First-principles data

crystal, space group, system, theory, remark, result, experimental value
corundum-type In2O3, R-3c, "(0001) surface, 14.6 Å film", r2SCAN, doubtful: it includes the strain energy of another functional's geometry, specific surface energy 1.4 J/m^2, -
triclinic In4AlGaP2As4, P1, -, PBE, doubtful: it includes the strain energy of another functional's geometry, alloy formation enthalpy from the Cm parent compounds In2GaPAs2 and In2AlPAs2 0.336 meV per atom, -
trigonal gallium(III) antimonide, P3m1, "Zn_{Ga} center, 1 in 18", PBE+D3, doubtful: it includes the strain energy of another functional's geometry, substitution energy 0.3 eV, -
monoclinic Be2Zn3SeSTe3, Pm, -, revPBE, doubtful: it includes the strain energy of another functional's geometry, alloy formation enthalpy from the Cm parent compounds Be2Zn3Se2Te3 and Be2Zn3S2Te3 0.859 meV per atom, -
orthorhombic TiCu, Amm2, -, SevenNet-0 (machine-learned potential), -, G_VRH 23.34 GPa; isotropic Young's modulus in the Voigt–Reuss–Hill (VRH) scheme 65.27 GPa; Poisson's ratio from the Hill-averaged bulk and shear moduli 0.398, "TiCu (amorphous): Young's modulus 96.7 GPa (293 K), Poisson's ratio 0.36 (293 K)"
trigonal Hf2ZrS3Se3, P3m1, "Br_{S} center (site 3 of 3), 1 in 12", LDA, doubtful: it includes the strain energy of another functional's geometry, substitution energy 0.1 eV, -
fcc La, Fm-3m, "(001) surface, 15.4 Å film", LDA, -, electronic DOS in a window of about ±0.2 eV centered on the Fermi energy 1.684 states/eV per atom, -
CaGeSi, R3m, "(11-20) surface, 3.9 Å film", PBE, -, mean nearest-neighbour (NN) spacing 2.563 angstrom; distance between the top and bottom atomic planes of the slab 2.245 angstrom; minimum interatomic distance 2.375 angstrom, -
monoclinic PbGe3SSe3, Pm, -, rev-vdW-DF2, -, lattice parameter a 4.413 angstrom; cell length b 3.929 angstrom; cell parameter along the c axis 11.13 angstrom; D_calc 5.971 g/cm³; mean nearest-neighbour (NN) spacing 2.561 angstrom; angle between the a and c axes of the conventional cell 90.36 degrees, -
monoclinic PdNiSi2, P21, -, MACE-MPA-0 (machine-learned potential), -, atomic volume 13 Å3/atom, -
tetragonal Na2AgCuI4, P-42m, -, r2SCAN, -, ΔEf -0.9 eV/atom, -
monoclinic GaAlS3, C2/m, -, PBEsol, without LO-TO splitting, highest optical phonon frequency at Γ 402 1/cm, -
trigonal WMoSeTe3, P3m1, "neutral W_{Se} center, 24-atom cell", rev-vdW-DF2, -, total spin moment per cell 0.008 Bohr magnetons; largest atomic spin magnetic moment 0.002 Bohr magnetons, -
NiAs-type NiBi, P63/mmc, "neutral Bi-on-Ni antisite, 32-atom cell, Ni-rich", r2SCAN, -, formation energy 2.4 eV, -
Ni3In2Sb2, Cm, "(010) surface, 4.1 Å film", LDA, -, work function φ 4.5 eV, -
IrPt, Pmmn, "(010) surface, 5.8 Å film", r2SCAN, -, work function φ 5.6 eV, -
tetragonal Sc4InN5, I4/mmm, "(110)-oriented surface, 6.8 Å film", revPBE, -, computed VBM–CBM gap 1.0 eV, -
TiSi2-type titanium digermanide, -, -, LDA, -, ΔEf -0.5 eV/atom, -
nickel, -, "(111)-oriented surface, 4.0 Å film", r2SCAN, -, work function φ 5.0 eV, work function 5.2 eV ((111) face)
hexagonal CoAg, P-6m2, "(11-20)-oriented surface, 8.1 Å film", RPBE, -, magnetic moment per atom 0.9 μ_B/atom, -
3R-gallium monoselenide, -, -, PBE0@PBE, -, computed maximum bandgap in the neighbourhood of the Fermi energy 2.179 eV; computed ε(lowest unoccupied) − ε(highest occupied) 2.179 eV, "band gap 2.01 eV (295 K, photoluminescence peak)"
monoclinic SnPtSe4, C2/m, "nanosheet, 1 layer", LDA, -, hole effective mass (harmonic mean over directions) 0.428 mₑ, -
IrO2, P42/mnm, "Sb substituting for Ir, 1 in 8", r2SCAN+rVV10, -, electronic DOS in a window of about ±0.4 eV centered on the Fermi energy 0.432 states/eV per atom, -
orthorhombic GdCoNi4, Cmmm, -, PET-OMat-S (machine-learned potential), -, atomic volume 14 Å3/atom, -